* Ca2In2I5Cl [Amm2]: r2SCAN mean electronic relative permittivity 4.429, long-wavelength refractive index (mean over directions) 2.104
* SnGe2Sb2Te6 [R3m]: r2SCAN+rVV10 lowest optical phonon at the zone centre (negative if imaginary) 24.85 cm⁻¹
* Ta2W2Ag [I4/mmm]: PBEsol volume 16.8 Å³/atom
* In3GaSe3S [R3m], under +1.5% shear between [1-100] and [0001]: r2SCAN+D3(BJ) lowest optical phonon at the zone centre (negative if imaginary) 15.70 cm⁻¹
* Ag6SbAsO8 [P23]: r2SCAN density of states within about 0.4 eV of the Fermi level 0.321 states/eV per atom, highest zone-centre vibration of the computed cell 751.0 cm⁻¹
* CuSnAs2 [I-42d]: MACE-MPA-0 (machine-learned potential) formation energy -0.03 eV/atom
* FeIrRhGe [F-43m]: HSE06 volume 13.6 Å³/atom
* Pb3SiGe8 [P1]: HSE06 volume 26.6 Å³/atom
* CdPbSe2 [Pmc2_1]: HSE12s (remark: without LO-TO splitting) highest zone-center phonon 191 cm-1
* BePbPAs [I2_12_12_1]: HSE06 calculated smallest direct gap 0.578 eV
* Ta2Co [I4/mcm]: PET-OMat-S (machine-learned potential) volume 15.5 Å³/atom [observed: volume 15.49 Å³/atom (diffraction)]
* Au3Sn4 [C2/m]: PBEsol lattice constant a 7.848 Å, lattice constant b 4.519 Å, lattice constant c 9.647 Å, density 10.74 g/cm³, mean distance to the nearest neighbour 2.796 Å, β of the conventional cell 105.6 °
* ZrSi4C5 [P3m1]: optB88-vdW volume 11.6 Å³/atom
* tetragonal calcium tungstate: HSE06+BSE binding energy of the lowest direct exciton 1.499 eV, energy of the lowest bright exciton 4.648 eV, refractive index at 589 nm with excitons 2.018 [observed: refractive index 1.918 (scheelite, at 589 nm)]
* In4AlSb5 [I-4m2]: r2SCAN electron effective mass 0.03 m_e
* Ta4Nb4MnFe [Cmmm], +2.4% [010] uniaxial strain, lateral dimensions fixed: PBEsol density of states within about 0.2 eV of the Fermi level 0.778 states/eV per atom, uniaxial stress, positive in tension 7.511 GPa